alpha-SnSe (Pnma): theory against experiment

### Density
| source | value | notes |
|---|---|---|
| lab | 6.18 g/cm³ | orthorhombic |
| lab | 6.179 g/cm³ | orthorhombic, 300 K |
| HSE06 hybrid DFT | 5.89 g/cm³ | calculated |
| r2SCAN meta-GGA | 5.8 g/cm³ | calculated |
| vdW-DF-cx | 6.26 g/cm³ | calculated |
| rev-vdW-DF2 | 6 g/cm³ | calculated |
| DFT (PBE) | 5.8 g/cm³ | calculated |
| vdW-DF3-opt2 | 6.07 g/cm³ | calculated |
| rVV10 | 5.689 g/cm³ | calculated |
| r2SCAN+rVV10 | 6.04 g/cm³ | calculated |
| optB86b-vdW | 6.07 g/cm³ | calculated |

### Longitudinal speed of sound
| source | value | notes |
|---|---|---|
| lab | 2717 m/s, or 2.717 km/s | α |
| r2SCAN+rVV10 | 3.06 km/s | calculated |

### Formation energy
| source | value | notes |
|---|---|---|
| lab | -21.5 kcal/mol, or -0.466 eV/atom | formation enthalpy, 298 K |
| PBE+D3 | -0.462 eV/atom | calculated |
| DFT (PBE) | -0.438 eV/atom | calculated |
| r2SCAN meta-GGA | -0.455 eV/atom | calculated |
| PET-OMATPES (a learned potential that was trained on r2SCAN), at its own relaxed structure and not DFT's | -0.446 eV/atom | calculated |
| LAK | -0.419 eV/atom | calculated |
| RPBE | -0.383 eV/atom | calculated |
| SCAN | -0.409 eV/atom | calculated |
| HSE06 hybrid DFT | -0.436 eV/atom | calculated |
| r2SCAN+rVV10, corrected for spin-orbit coupling | -0.469 eV/atom | calculated |
| rVV10 | -0.47 eV/atom | calculated |
| r2SCAN+rVV10 | -0.479 eV/atom | calculated |
| PBE0 | -0.438 eV/atom | calculated |
| vdW-DF-cx | -0.454 eV/atom | calculated |
| DFT-LDA | -0.43 eV/atom | calculated |

### Poisson's ratio
| source | value | notes |
|---|---|---|
| lab | 0.37 | ultrasonic pulse echo |
| lab | 0.22 | α |
| revPBE+D3 | 0.229 | calculated |
| PBE0 | 0.21 | calculated |
| vdW-DF3-opt2 | 0.245 | calculated |
| optB88-vdW | 0.253 | calculated |
| DFT (PBE) | 0.239 | calculated |
| vdW-DF-cx | 0.247 | calculated |
| vdW-DF2 | 0.289 | calculated |
| revPBE | 0.211 | calculated |
| r2SCAN meta-GGA | 0.226 | calculated |
| BEEF-vdW | 0.24 | calculated |
| HSE06+D3 | 0.223 | calculated |
| DFT (PBEsol) | 0.246 | calculated |
| HSEsol | 0.234 | calculated |
| DFT-LDA | 0.253 | calculated |

### Transverse speed of sound
| source | value | notes |
|---|---|---|
| lab | 1250 m/s, or 1.25 km/s | ultrasonic pulse echo |
| r2SCAN+rVV10 | 1.8 km/s | calculated |

### Direct gap
| source | value | notes |
|---|---|---|
| lab | 1.2 eV | smallest direct gap, orthorhombic, 300 K |
| lab | 1.06 eV | smallest direct gap, orthorhombic layered, single crystal, 300 K, spectroscopic ellipsometry |
| lab | 1.3 eV | smallest direct gap |
| lab | 1.07 eV | smallest direct gap, orthorhombic (GeS-type, Pnma), single crystal, 20 K, photoreflectance |
| r2SCAN meta-GGA | 1.15 eV | calculated |
| evGW0 from r2SCAN | 1.59 eV | calculated |
| r2SCAN+rVV10, corrected for spin-orbit coupling | 1.10 eV | calculated |
| G0W0@PBE, on the r2SCAN+rVV10 structure | 1.34 eV | calculated |
| r2SCAN0 | 2.45 eV | calculated |
| GW (G0W0@PBEsol) | 0.93 eV | calculated |
| SG4 | 0.76 eV | calculated |
| GW (G0W0@r2SCAN) | 1.52 eV | calculated |
| PBE0 | 2.06 eV | calculated |
| DD-RSH-CAM with spin-orbit coupling, on the r2SCAN+rVV10 structure | 1.17 eV | calculated |
| DFT-LDA | 0.65 eV | calculated |
| LAK, on the r2SCAN+rVV10 structure | 1.37 eV | calculated |
| B3LYP | 2.40 eV | calculated |
| HSE06 hybrid DFT | 1.30 eV | calculated |